LDA gives AgBiO2 (space group P4mm) (remark: doubtful: the gap is so narrow that the bands may be crossed or inverted) a calculated minimum direct band gap of 0.458 eV.

PBE+D3(BJ) predicts that hexagonal Mo2SSe3 (space group P-6m2, no. 187) (biaxially strained by +0.75% in the (0001) plane) has a calculated minimum direct band gap of 0.838 eV.

r2SCAN+rVV10 predicts that Sn5Ge3O8 (space group Imm2) (+2.25% biaxial strain in the (001) plane) has a calculated minimum direct band gap of 0.963 eV.

GGA-PBEsol gives a sheet of PbSnNF (+1.2% biaxial strain in its plane) (remark: doubtful: the gap is so narrow that the bands may be crossed or inverted) a calculated minimum direct band gap of 0.805 eV.

PBE+D3(BJ) gives Ga3AlB2P6 (space group Cm) a calculated minimum direct band gap of 1.471 eV.

GGA-PBE gives tetragonal Sn2ZrTiO6 (space group P4mm, no. 99) a calculated minimum direct band gap of 2.394 eV.

HSE03 gives monoclinic Sb2SeTe2 (space group C2/m, no. 12) (biaxially strained by +0.5% in the (001) plane) a calculated minimum direct band gap of 0.216 eV. In the lab, unstrained Sb2SeTe2 (alloy, R-3m) shows a band gap of 0.38 eV (4.2 K, infrared transmission).

GFN1-xTB (tight binding) predicts that trigonal W4S7Se (space group P3m1, no. 156) (biaxially strained by +1.6% in the (0001) plane) has a calculated minimum direct band gap of 1.252 eV.

GGA-PBE gives monoclinic GeSi2O6 (space group C2, no. 5) (-3% strain applied along the [100] axis) a calculated minimum direct band gap of 4.622 eV.

r²SCAN predicts that Li3VO4 (space group Pmn21) has a calculated minimum direct band gap of 4.585 eV. Experiment gives it an optical gap of 3.87 eV (single crystal, UV-visible transmission edge).

GW (G₀W₀@PBE) gives tetragonal scandium thiophosphate (space group I-4, no. 82) a calculated minimum direct band gap of 2.959 eV.

r²SCAN gives GaAlN2 (space group P3m1) a calculated minimum direct band gap of 3.395 eV.